DFT results

A neutral vacant Se site (site 2 of 7) in Mo4SSe7 (Pm, #6) (simulation box of 24 atoms) was studied in PBE+D3(BJ), where its mean outward NN displacement Δr around the defect equals -0.048 Å and its maximum host-atom displacement Δr_max equals 0.083 Å.
Within PBEsol, BaZrO3 (Cmmm, #65) (with +1.2% equibiaxial strain applied parallel to (110)) is found to have a computed maximum bandgap in the neighbourhood of the Fermi energy of 2.924 eV and a computed gap between the highest occupied and lowest unoccupied levels of 2.924 eV. Experiment gives unstrained BaZrO3 (perovskite, Pm-3m) a band gap of 5.0 eV (powder, optical spectroscopy).
Within PW91, ScCuSi(10-10) (P-62m, #189) (11.0 Å slab) is found to have a near-Fermi-level density of states (DOS, window half-width ≈ 0.2 eV) of 0.287 states/eV per atom.
Within PBEsol, the (010) surface of CoFe (Cmmm) (10.0 Å film) is found to have a surface energy per unit area of 2.6 J/m^2.
Within LDA, a neutral Se-on-Mn antisite in Mn2SSe (R-3m) (28-atom cell) (remark: doubtful: the moment doesn't fit the electron count, so bands are partly filled on this k-mesh) is found to have a total magnetic moment per cell of 1.297 μB and a highest spin moment of any atom of 4.295 μB.
Within LDA, AgInI4 (P2/m, #10) is found to have a computed minimum direct band gap of 0.717 eV.
Within MEAM (force field), β-SiC is found to have a volume of 10 Å³ per atom. Experimentally, it has a volume of 10.35 Å³/atom (diffraction).
Within PET-OMat-S (machine-learned potential), Sn3WO8 (Immm, #71) is found to have a bulk modulus B_0 of 184 GPa.
TiTa2NbC4 (R3m, #160) was studied in PBE, where its lattice constant a equals 3.146 Å, its lattice constant c equals 30.76 Å, its crystallographic density D_x equals 10.41 g/cc, its average nearest-neighbor distance ⟨d_NN⟩ equals 2.214 Å and its minimum nearest-neighbour distance equals 2.192 Å.
Within LDA, a Te substitutional on Br in Li4Cl3Br (Cmmm, #65) (1 in every 4 substituted) (remark: doubtful) is found to have a total magnetic moment per cell of 0.333 μB and a highest spin moment of any atom of 0.193 μB.
Within LDA, ZrTaC2(110) (P4/mmm, #123) (9.2 Å slab) is found to have a near-Fermi-level density of states (DOS, window half-width ≈ 0.2 eV) of 0.232 states/eV per atom.
Within WC, a neutral vacant Si site (site 3 of 3) in orthorhombic BaSi2 (Pnma, #62) (simulation box of 24 atoms) is found to have a total magnetic moment per cell of 1.943 μB and a highest spin moment of any atom of 0.359 μB.
Within LDA, Sc3In2N5 (C2/m) (remark: doubtful) is found to have a harmonic average of the effective mass of holes over crystal directions of 0.764 m_0.
Within HSE06@PBE, a C substitutional on N (site 1 of 2) in AsPN2F4 (Cm, #8) (1 in every 6 substituted) (remark: doubtful) is found to have a computed maximum bandgap in the neighbourhood of the Fermi energy of 2.459 eV.
cubic TiC(110) (6.1 Å slab) was studied in vdW-DF2, where its E_vac − E_F equals 3.8 eV. In the lab, it shows a work function of 3.7 eV ((110) face).
Within HSE06@PBE, InGa5N6(10-10) (P31m, #157) (14.6 Å slab) is found to have a computed bandgap energy of 2.6 eV.
YAlGe(010) (Cmcm, #63) (5.2 Å slab) was studied in PBEsol, where its E_vac − E_F equals 3.0 eV.
Within PET-OMAD-S (machine-learned potential), the (11-20) surface of Ga2SbBi (R3m) (11.2 Å film) is found to have a surface energy per unit area of 0.4 J/m^2.
An atomically thin sheet of tetradymite (Bi2Te2S) (number of layers: 2) was studied in r2SCAN+D3(BJ), where its VBM depth below vacuum equals 5.4 eV.
Within PBEsol, a Mn substitutional on Li (site 1 of 2) in TiNb3Li4 (R-3m, #166) ((111)-oriented, in-plane biaxial strain of -1%, 1 of 16 sites doped) is found to have an energy of substitution of -2.1 eV.
ZnS (Cm) was studied in HSE06@PBE, where its computed maximum bandgap in the neighbourhood of the Fermi energy equals 3.430 eV and its computed gap between the highest occupied and lowest unoccupied levels equals 3.430 eV. When ZnS (phase not stated) is measured, the band gap is 3.6 eV (300 K).
Within r2SCAN+rVV10, an O substitutional on N (site 4 of 4) in YSc2N3 (P2/m, #10) (1 in every 12 substituted) (remark: doubtful: it includes the strain energy of another functional's geometry) is found to have an energy of substitution of -3.0 eV.
Within PBEsol, WMo3S8 (P-6m2, #187) (remark: doubtful: it includes the strain energy of another functional's geometry) is found to have a formation energy of -1.0 eV per atom.
Within LDA, ZnSiN2(11-20) (P3m1, #156) (7.6 Å slab) is found to have a computed minimum direct band gap of 1.221 eV.